formula; space group; case; method; remark; result; experiment
rs-Al0.75Sc0.25N with 4.17 cation% Zn and 4.17 cation% Hf; -; cell and ions relaxed to zero stress, single Al32Sc12Hf2Zn2N48 SQS cell; DFT (r2SCAN); not checked against measurements; lattice parameter a 4.214 Å; -
NiAl3; Pnma; cementite-type, cell edges ordered c < a < b; DFT (PBEsol); -; "lattice parameter a 6.574 Å; unit cell dimension b 7.325 Å; c-axis lattice parameter 4.777 Å"; a = 6.61 Å (ε, oP16, on the paper's own axes)
perovskite SrZrO3 containing 2 K-for-Sr substitution(s) and 1 O vacancy among 8 formula units; -; lowest-energy configuration found, zero stress, space group Pm, pseudocubic axes with a ≤ b ≤ c; DFT-LDA; not checked against measurements; "lattice parameter a 4.065 Å; unit-cell dimension b 4.067 Å; c-axis lattice constant 4.069 Å; volume per formula unit 67.26 Å3; mean octahedron–anion–octahedron bond angle 158.8 deg; maximum deviation from 90° of the angles between lattice vectors 0.2 deg"; -
planar-constrained hexagonal h-GaN with 8.33% of the cations replaced by Be and 8.33% by Zr; -; cell and ions relaxed to zero stress, single Ga40Be4Zr4N48 SQS cell; DFT (r2SCAN); not checked against measurements; "lattice parameter a 3.297 Å; c-axis lattice parameter 4.811 Å"; -
B1-phase Zn0.67Mg0.33O with Si occupying 4.17% of the cation sites and 4.17% of the cation sites vacant for charge compensation; -; cell and ions relaxed to zero stress, single Zn28Mg16Si2O48 SQS cell; DFT (PBEsol); not checked against measurements; lattice parameter a 4.232 Å; -
B1-MgO/B1-ZnO (111) superlattice; -; layers 1 and 1 cation planes thick, unstressed R-3m cell, pseudo-cubic axes ordered a ≤ b ≤ c; r²SCAN+rVV10; not checked against measurements; "lattice parameter a 4.223 Å; unit-cell dimension b 4.223 Å; c-axis lattice constant 4.223 Å; volume per formula unit 18.83 Å3; maximum deviation from 90° of the angles between lattice vectors 0.2 deg"; -
anatase TiO2 with 3 B_Ti + 1 B_i per 12 f.u.; -; stress-free P1 structure, lowest-energy arrangement identified, parent anatase axes, a ≤ b; DFT (PBEsol); not checked against measurements; "lattice parameter a 3.750 Å; unit-cell dimension b 3.788 Å; c-axis lattice constant 9.830 Å; volume per formula unit 34.90 Å3; maximum deviation from 90° of the angles between lattice vectors 1.5 deg"; -
layered hexagonal phase of BeO with a zinc cation fraction of 33.3%, constrained to stay flat; -; cell and ions relaxed to zero stress, single Be32Zn16O48 SQS cell; DFT (PBEsol); not checked against measurements; "lattice parameter a 2.908 Å; c-axis lattice parameter 4.917 Å"; -
planar-constrained hexagonal h-ZnO with 16.7% of the cations replaced by Na and 16.7% by In; -; cell and ions relaxed to zero stress, single Zn32Na8In8O48 SQS cell; DFT (r2SCAN); not checked against measurements; "lattice parameter a 3.550 Å; c-axis lattice parameter 4.491 Å"; -
rs-AlN with 16.7 cation% Be and 16.7 cation% Ti; -; cell and ions relaxed to zero stress, single Al32Be8Ti8N48 SQS cell; DFT (PBEsol); not checked against measurements; lattice parameter a 4.058 Å; -
rutile TiO2 with 1 Y for Ti and 1 Sb for Ti in 16 formula units; -; lowest arrangement found, stress-free, space group Cm, the ideal rutile cell's axes a ≤ b; DFT (PBEsol); "not checked against measurements; the rutile cell can't hold a distortion that may lower it"; "lattice parameter a 4.629 Å; unit-cell dimension b 4.629 Å; c-axis lattice constant 2.995 Å; volume per formula unit 32.09 Å3; maximum deviation from 90° of the angles between lattice vectors 0.6 deg"; -
NbSi2; P6222; C40 phase; DFT (r2SCAN); -; "lattice parameter a 4.795 Å; c-axis lattice parameter 6.580 Å"; a = 4.79, c = 6.583 Å (hexagonal, powder, X-ray diffraction)
(Zn, La) co-substituted perovskite SrZrO3 (1 Zn on Zr sites and 2 La on Sr sites per 8 formula units); -; stress-free P1 cell, most stable ordering found, pseudocubic frame with a ≤ b ≤ c; DFT-LDA; not checked against measurements; "lattice parameter a 4.034 Å; unit-cell dimension b 4.047 Å; c-axis lattice constant 4.047 Å; volume per formula unit 66.05 Å3; mean octahedron–anion–octahedron bond angle 152.4 deg; maximum deviation from 90° of the angles between lattice vectors 0.9 deg"; -
planar-constrained hexagonal h-GaN with 8.33% of the cations replaced by Li and 16.7% by Si; -; cell and ions relaxed to zero stress, single Ga36Si8Li4N48 SQS cell; DFT (PBEsol); not checked against measurements; "lattice parameter a 3.283 Å; c-axis lattice parameter 4.571 Å"; -
NaCl; Fm-3m; -; DFT (r2SCAN); -; lattice parameter a 5.597 Å; a = 5.604 Å (293 K, diffraction)
layered hexagonal (held flat) GaN with Lu on 33.3% of the cation sites; -; clamped to the wurtzite phase's (0001) plane at -2% biaxial strain, one quasi-random Ga32Lu16N48 cell; DFT (r2SCAN); not checked against measurements; "lattice parameter a 3.298 Å; c-axis lattice parameter 5.542 Å"; -